Formula, Symmetry, System, Functional, Volume [Å³/atom], expt.
pyrochlore Ge2O7Tb2, -, -, DFT (r2SCAN), 11.2, Ge2O7Tb2 (P41212): volume 13.32 Å³/atom (diffraction)
Hf2RuTe2, I4/mmm, -, r2SCAN+rVV10, 22.8, -
AsCu24S2Se9, P1, -, DFT (r2SCAN), 16.4, -
Lu2S9Zr3, R-3m, -, r2SCAN+rVV10, 23.4, -
ordered Co3Ge0.5Si0.5, R-3m, -, DFT (r2SCAN), 11.0, -
C5Sc7, C2/m, -, r2SCAN+rVV10, 14.1, -
ordered In0.5Ga0.5As, Pna21, -, DFT (r2SCAN), 25.4, -
Os3Ru, Pmmn, -, DFT (r2SCAN), 13.9, -
KNaMo3O10, Pnma, -, r2SCAN+U, 14.3, -
K2Os4P2Si2Th, I4/mmm, -, DFT (r2SCAN), 19.6, -
Pd3PtAl3Ge, R3, -, DFT (r2SCAN), 14.6, -
CLa4, Pm-3m, NM calculation, DFT (r2SCAN), 30.8, -
C3Ti2V2, C2/m, -, DFT (r2SCAN), 10.8, -
CoRh2Zn, P4/mmm, -, DFT (r2SCAN), 13.2, -
AgNb, P4/nmm, -, DFT (r2SCAN), 17.9, -
GdNbS32Sc30Te16, P1, -, r2SCAN+rVV10, 24.9, -
Li5Rh3In8, Pm-3m, -, DFT (r2SCAN), 17.3, -
BaO6Sr2, C2/m, -, DFT (r2SCAN), 14.8, -
AlBeCuMgS4, P21, -, DFT (r2SCAN), 18.3, -
AlNbO3, Cm, -, DFT (r2SCAN), 10.5, -
Ag3Pb2Ge3P6, I-43m, -, DFT (r2SCAN), 21.5, -
C2F5N2Sb, Cmcm, -, r2SCAN+rVV10, 15.8, -
Mg6Zn5In2Sb2O18F2, I-4, -, DFT (r2SCAN), 11.4, -
Cl6Mg2Sr, P-31m, -, DFT (r2SCAN), 25.3, -